Simulation summary

MgSO4 [Cmcm] / r2SCAN meta-GGA / highest mode slope 4.9 cm-1/GPa / highest mode Gruneisen parameter 0.27 / least Gruneisen parameter of modes from 50 cm-1 0.14 / bulk modulus 71 GPa [measured: bulk modulus 64.11 GPa (neutron powder diffraction to 6.4 GPa at room temperature)]
ThTa2O7 [C2/m] / r2SCAN meta-GGA / highest mode slope 5.3 cm-1/GPa / highest mode Gruneisen parameter 1.18 / least Gruneisen parameter of modes from 50 cm-1 -0.97 / bulk modulus 182 GPa
orthorhombic Ni4O5Zn [Immm] / r²SCAN+U / highest mode slope 3.1 cm-1/GPa / highest mode Gruneisen parameter 1.20 / least Gruneisen parameter of modes from 50 cm-1 0.2 / bulk modulus 209 GPa
Cu2CdGeS4 [I-42m] / r2SCAN meta-GGA / highest mode slope 7.3 cm-1/GPa / highest mode Gruneisen parameter 1.51 / least Gruneisen parameter of modes from 50 cm-1 -1.6 / bulk modulus 77 GPa
hexagonal Be2Ru [P6_3/mmc] / r2SCAN meta-GGA / highest mode slope 5.0 cm-1/GPa / highest mode Gruneisen parameter 1.29 / bulk modulus 208 GPa
NbFeSb [F-43m] / r2SCAN meta-GGA / highest mode slope 2.8 cm-1/GPa / highest mode Gruneisen parameter 1.87 / least Gruneisen parameter of modes from 50 cm-1 1.87 / bulk modulus 179 GPa
LiSrFeF6 [P21/c] / r²SCAN+U / highest mode slope 7.1 cm-1/GPa / highest mode Gruneisen parameter 0.68 / least Gruneisen parameter of modes from 50 cm-1 -0.1 / bulk modulus 57 GPa
cubic Co3V [Pm-3m] / r2SCAN meta-GGA / highest mode slope 3.3 cm-1/GPa / highest mode Gruneisen parameter 2.88 / least Gruneisen parameter of modes from 50 cm-1 2.01 / bulk modulus 222 GPa
hexagonal iron(III) phosphite [P6_3/m] / r²SCAN+U / highest mode slope 14.0 cm-1/GPa / highest mode Gruneisen parameter 0.12 / least Gruneisen parameter of modes from 50 cm-1 -1.3 / bulk modulus 22 GPa
orthorhombic iridium diboride [Pmmn] / r2SCAN meta-GGA (remark: In frozen waves, with the same functional and other k-points, the mode nearest to the one at 77 cm⁻¹ lies at 62, so that frequency is doubtful) / highest mode slope 4.1 cm-1/GPa / highest mode Gruneisen parameter 1.56 / least Gruneisen parameter of modes from 50 cm-1 1.02 / bulk modulus 283 GPa
delafossite palladium cobaltate / r²SCAN+U / highest mode slope 4.3 cm-1/GPa / highest mode Gruneisen parameter 1.30 / least Gruneisen parameter of modes from 50 cm-1 0.4 / bulk modulus 220 GPa [measured: bulk modulus 224 GPa (3-layer polytype, powder, high-pressure XRD to 10 GPa)]
tetragonal BaNi2As2 [I4/mmm] / r2SCAN meta-GGA / highest mode slope 3.7 cm-1/GPa / highest mode Gruneisen parameter 1.07 / least Gruneisen parameter of modes from 50 cm-1 1.06 / bulk modulus 71 GPa
orthorhombic Hg3SSe2 [Cmc2_1] / r²SCAN+rVV10 / highest mode slope 9.0 cm-1/GPa / highest mode Gruneisen parameter 1.88 / least Gruneisen parameter of modes from 50 cm-1 1.1 / bulk modulus 56 GPa
Mn2Ti Laves phase / r2SCAN meta-GGA / highest mode slope 4.9 cm-1/GPa / highest mode Gruneisen parameter 1.13 / least Gruneisen parameter of modes from 50 cm-1 0.7 / bulk modulus 86 GPa
monoclinic NiP2 [C2/c] / r2SCAN meta-GGA / highest mode slope 4.6 cm-1/GPa / highest mode Gruneisen parameter 0.99 / least Gruneisen parameter of modes from 50 cm-1 -1.27 / bulk modulus 101 GPa
orthorhombic CdSe4Zn3 [Amm2] / r²SCAN+rVV10 / highest mode slope 5.9 cm-1/GPa / highest mode Gruneisen parameter 1.70 / least Gruneisen parameter of modes from 50 cm-1 -1.7 / bulk modulus 63 GPa
Cs2MnV2O6Br2 [Cmm2] / r²SCAN+U / highest mode slope -1.9 cm-1/GPa / highest mode Gruneisen parameter -0.03 / bulk modulus 18 GPa
TiVO3 [R-3] / r²SCAN+U / highest mode slope 1.8 cm-1/GPa / highest mode Gruneisen parameter 0.54 / least Gruneisen parameter of modes from 50 cm-1 0.47 / bulk modulus 189 GPa
BeCdSn2As4 [I-42m] / r²SCAN+rVV10 / highest mode slope 13.8 cm-1/GPa / highest mode Gruneisen parameter 1.81 / least Gruneisen parameter of modes from 50 cm-1 -1.5 / bulk modulus 64 GPa
hexagonal Bi2Nb3S6 [P6_3/mcm] / r2SCAN meta-GGA / highest mode slope 5.0 cm-1/GPa / highest mode Gruneisen parameter 0.85 / least Gruneisen parameter of modes from 50 cm-1 0.22 / bulk modulus 73 GPa
rhombohedral BiLa3O6 [R-3] / r2SCAN meta-GGA / highest mode slope 5.4 cm-1/GPa / highest mode Gruneisen parameter 1.25 / least Gruneisen parameter of modes from 50 cm-1 0.8 / bulk modulus 120 GPa
orthorhombic CrGaMgS4 [Imma] / r2SCAN meta-GGA / highest mode slope 6.1 cm-1/GPa / highest mode Gruneisen parameter 1.32 / least Gruneisen parameter of modes from 50 cm-1 -0.5 / bulk modulus 85 GPa
La3SbO7 [Cmcm] / r2SCAN meta-GGA / highest mode slope 5.0 cm-1/GPa / highest mode Gruneisen parameter 0.87 / least Gruneisen parameter of modes from 50 cm-1 0.1 / bulk modulus 124 GPa
L21 AlNi2V / r2SCAN meta-GGA / highest mode slope 2.9 cm-1/GPa / highest mode Gruneisen parameter 1.69 / least Gruneisen parameter of modes from 50 cm-1 1.69 / bulk modulus 200 GPa